DFT results

## TaNbSb2 (Imm2)
DFT-PBEsol results
heat of formation: -0.1 eV atom⁻¹

## Ni6CoMn (P4/mmm, no. 123)
DFT-r2SCAN results
remark: doubtful: it includes the strain energy of another functional's geometry
heat of formation: -0.1 eV atom⁻¹

## InP (P-6m2, no. 187)
PET-OMAD-S (machine-learned potential) results
heat of formation: 0.1 eV atom⁻¹
expt.: InP (F-43m): formation enthalpy = -88.7 kJ/mol (298 K)

## Pb6SSe5 (P2/m, no. 10)
DFT-PBE results
heat of formation: -0.6 eV atom⁻¹

## TiSrO3 (R3m, no. 160)
RPBE results
remark: doubtful: it includes the strain energy of another functional's geometry
heat of formation: -3.0 eV atom⁻¹
expt.: TiSrO3 (Pm-3m): formation enthalpy = -1672.4 kJ/mol (298 K)

## Al6WNb (Cmmm, no. 65)
MACE-MPA-0 (machine-learned potential) results
heat of formation: -0.3 eV atom⁻¹

## Pt3MgCaO8 (R3m, no. 160)
DFT-PBE results
heat of formation: -1.3 eV atom⁻¹

## AuPd4 (R-3m)
PET-OMAD-S (machine-learned potential) results
heat of formation: 0.0 eV atom⁻¹

## TaWCSi (R3m, no. 160)
DFT-r2SCAN results
heat of formation: -0.1 eV atom⁻¹

## TaYO4 (P-4m2, no. 115)
RPBE results
heat of formation: -2.9 eV atom⁻¹
expt.: TaYO4 (M' monoclinic, P2/c): formation enthalpy = -2067 kJ/mol (powder, 298 K, oxide melt solution calorimetry with literature oxide enthalpies)

## Pb5S2Se2Te (I-4m2)
DFT-PBEsol results
remark: doubtful: the cell's symmetry or starting geometry may have kept it from a lower structure
heat of formation: -0.2 eV atom⁻¹

## SnGeSe4 (P-3m1)
r2SCAN+rVV10 results
remark: doubtful: it includes the strain energy of another functional's geometry
heat of formation: -0.3 eV atom⁻¹

## CdAg (Pm-3m)
SevenNet-l3i5 (machine-learned potential) results
heat of formation: -0.1 eV atom⁻¹
expt.: formation enthalpy = -18 kJ/mol

## GaNi2Tb6 (Immm, no. 71)
DFT-PBE results
heat of formation: -0.4 eV atom⁻¹

## BiAuAsBr (R3m, no. 160)
PBE+D3(BJ) results
heat of formation: -0.2 eV atom⁻¹

## HfPtGe2 (Pmn21)
DFT-PBEsol results
remark: doubtful: it includes the strain energy of another functional's geometry
heat of formation: -0.5 eV atom⁻¹

## ε-Cu3Sn (Pmmn)
SevenNet-0 (machine-learned potential) results
heat of formation: 0.0 eV atom⁻¹
expt.: formation enthalpy = -32.8 kJ/mol (orthorhombic Cu3Ti type)

## BaCa2Sb2 (Cmc21)
MACE-MPA-0 (machine-learned potential) results
heat of formation: -1.0 eV atom⁻¹

## SnHfCaSrO6 (F-43m, no. 216)
DFT-r2SCAN results
heat of formation: -3.1 eV atom⁻¹

## TiScN2 (P4/mmm, no. 123), P4/mmm-type order, 22% pairs of dissimilar atoms
LAK results
remark: doubtful: it includes the strain energy of another functional's geometry
heat of formation: -1.9 eV atom⁻¹

## Ag2La2Ge3O10 (I4/mmm, no. 139)
DFT (LDA) results
heat of formation: -2.2 eV atom⁻¹

## SiC7 (P-6m2)
PBE+D3(BJ) results
heat of formation: 0.7 eV atom⁻¹

## TiSi3O8 (C2, no. 5)
DFT-r2SCAN results
remark: doubtful: it includes the strain energy of another functional's geometry
heat of formation: -3.1 eV atom⁻¹

## ScLaO3 (P3m1, no. 156)
revPBE results
heat of formation: -3.2 eV atom⁻¹